Q: What does PBEsol0 give for Ga$_5$As$_4$Sb (#8)?
A: The computed bandgap energy is 1.52 eV.

Task: estimate the r2SCAN meta-GGA result for HgCd$_3$Te$_4$ (mercury cadmium telluride) (#38) (remark: without LO-TO splitting).
Answer: highest phonon wavenumber at q = 0 (without LO–TO splitting) 143 cm^-1

Q: What does r2SCAN meta-GGA give for intermetallic LiRu (#187)?
A: The cell volume per atom is 13.4 A^3/atom.

Task: estimate the r2SCAN meta-GGA result for CaSn$_4$Se$_3$S$_2$ (#8).
Answer: mass density 5.128 g/cc, average nearest-neighbour interatomic distance 2.823 Å, a 13.29 Å, lattice constant b 5.930 Å, unit-cell edge length c 9.432 Å and β (conventional cell) 134.7 degrees

Task: estimate the r2SCAN meta-GGA result for intermetallic Ti$_6$PtSn (#200).
Answer: cell volume per atom 16.8 A^3/atom

Task: estimate the DFT (PBEsol) result for NbWTiC$_3$ (niobium tungsten titanium carbide) (#8).
Answer: lowest optical-branch frequency at the BZ center (negative for an imaginary mode) 138.3 cm^-1

Task: estimate the DFT (PBEsol) result for SrMg2P2 (P-3m1).
Answer: compression modulus 58 GPa

Q: What does PET-MAD-S 1.6 (machine-learned potential) give for potassium hexafluorotantalate (KTaF$_6$) (#225)?
A: The cell volume per atom is 23.5 A^3/atom.

Task: estimate the HSE12s+SOC result for intermetallic YPtNi (#74).
Answer: DOS near E$_F$ (about ±0.2 eV) 0.394 states/eV per atom

Q: What does r2SCAN meta-GGA give for intermetallic Nb$_2$Mo$_3$ (#166)?
A: The cell volume per atom is 16.5 A^3/atom.

Q: What does DFT (PBEsol) give for Ag$_2$HgSnSTe$_3$ (#8)?
A: The formation energy per atom is -0.13 eV per atom.

Q: What does DFT (PBEsol) give for intermetallic SrCaAg$_2$ (#225)?
A: The resistivity ρ at 300 K is 14.3 uOhm cm.

Task: estimate the r2SCAN meta-GGA result for silicon carbide (SiC) (#44).
Answer: cell volume per atom 10.9 A^3/atom
Experimentally, SiC (R3m) has a volume of 10.35 Å³/atom (diffraction).

Q: What does DFT (PBEsol) give for intermetallic Sr$_2$PdPtCd$_6$ (#38)?
A: The formation energy per atom is -0.37 eV per atom.

Task: estimate the r2SCAN meta-GGA result for K5H4F (R-3m) (+2.4% shear strain between [0001] and [11-20]) (remark: without LO-TO splitting).
Answer: highest phonon wavenumber at q = 0 (without LO–TO splitting) 813 cm^-1

Task: estimate the PBE0 result for Mg$_2$HgZnTe$_4$ (magnesium mercury zinc telluride) (#25) (under biaxial strain of +1.6% in the (100) plane, other dimensions fixed).
Answer: computed bandgap energy 2.29 eV

Q: What does HSE06+D3(BJ) give for W$_3$MoS$_4$O$_4$ (#6)?
A: The directionally averaged hole effective mass (harmonic mean) is 0.467 m₀, the G$_{Hill}$ is 61.83 GPa, the Young's modulus (Voigt–Reuss–Hill average) is 153.4 GPa, the maximum zone-centre vibrational frequency of the computational cell is 669.1 cm^-1, the mixing enthalpy with respect to Pmm2 W$_3$MoS$_8$ and Pmm2 W$_3$MoO$_8$ is 59.94 meV/atom and the Poisson's ratio ν$_H$ in the Hill approximation is 0.241.

Q: What does DFT (PBEsol) give for TiPdGe (titanium palladium germanide) (#189) ([11-20] axis strained uniaxially by +1%)?
A: The lowest optical-branch frequency at the BZ center (negative for an imaginary mode) is 84.06 cm^-1.

Q: What does HSE06 hybrid DFT give for CdZn$_4$O$_5$ (cadmium zinc oxide) (#160) (under biaxial strain of +3% in the (0001) plane, other dimensions fixed)?
A: The computed bandgap energy is 1.75 eV.

Task: estimate the r2SCAN+SOC result for intermetallic CaLaNiCu (#38).
Answer: DOS near E$_F$ (about ±0.2 eV) 0.726 states/eV per atom and mean magnitude of the group velocity on the Fermi surface 3.504 10⁵ m/s

Task: estimate the PET-OMAD-S (machine-learned potential) result for γ-CuI (F-43m).
Answer: compression modulus 49 GPa
Experiment gives it a bulk modulus of 36.6 GPa (powder, high-pressure neutron diffraction).

Q: What does r2SCAN meta-GGA give for Al$_5$N$_2$P$_2$As (#160) ([1-100] axis strained uniaxially by -2%)?
A: The lowest optical-branch frequency at the BZ center (negative for an imaginary mode) is 59.76 cm^-1.

Q: What does PET-OMat-S (machine-learned potential) give for intermetallic Zr$_3$PtNi$_2$Zn$_3$ (#189)?
A: The G$_{Hill}$ is 48.78 GPa, the Young's modulus (Voigt–Reuss–Hill average) is 130.5 GPa, the stiffness matrix element C11 is 198.6 GPa, the stiffness matrix element C12 is 100.1 GPa, the stiffness matrix element C13 is 113.6 GPa and the stiffness matrix element C33 is 158.0 GPa.

Q: What does PET-OMAD-S (machine-learned potential) give for Ga$_4$B$_3$P$_7$ (#160) (remark: without LO-TO splitting)?
A: The highest phonon wavenumber at q = 0 (without LO–TO splitting) is 712 cm^-1.

Q: What does AM05 give for intermetallic Ti$_2$Al$_3$Ag$_3$ (#6) (remark: doubtful: the cells may differ in a second way, such as a distortion that only some of them made, so their differences needn't come from the stated change)?
A: The DOS near E$_F$ (about ±0.4 eV) is 0.577 states/eV per atom.

Q: What does r2SCAN meta-GGA give for HgPb$_2$I$_4$ (mercury lead iodide) (#12)?
A: The computed bandgap energy is 2.33 eV.

Task: estimate the optPBE-vdW result for Cd$_3$SnSe$_4$ (cadmium tin selenide) (#121).
Answer: directionally averaged hole effective mass (harmonic mean) 0.801 m₀

Task: estimate the DFT (PBEsol) result for wurtzite-stannite MgCu$_2$SiSe$_4$ (remark: without LO-TO splitting).
Answer: highest phonon wavenumber at q = 0 (without LO–TO splitting) 410 cm^-1

Task: estimate the DFT (PBEsol) result for InGaAlN$_3$ (indium gallium aluminum nitride) (#156).
Answer: G$_{Hill}$ 82.35 GPa, Young's modulus (Voigt–Reuss–Hill average) 212.4 GPa, stiffness matrix element C11 297.9 GPa, stiffness matrix element C12 105.7 GPa and stiffness matrix element C13 87.09 GPa

Task: estimate the DFT-LDA result for MnC2 (P6/mmm) (same cell size and shape as MnB2).
Answer: DOS near E$_F$ (about ±0.4 eV) 1.007 states/eV per atom and highest spin magnetic moment among all atomic sites 1.414 μ_B

Q: What does MACE-MPA-0 (machine-learned potential) give for Ca$_4$SiGeO$_8$ (#22)?
A: The G$_{Hill}$ is 45.13 GPa, the Young's modulus (Voigt–Reuss–Hill average) is 116.7 GPa, the maximum zone-centre vibrational frequency of the computational cell is 860.2 cm^-1, the Poisson's ratio ν$_H$ in the Hill approximation is 0.293, the isotropic aggregate V$_P$ is 6.861 km s⁻¹ and the speed of sound (shear waves, polycrystal) is 3.709 km s⁻¹.

Q: What does DFT (PBEsol) give for intermetallic LaCuSn (#216) (remark: without LO-TO splitting)?
A: The highest phonon wavenumber at q = 0 (without LO–TO splitting) is 152 cm^-1.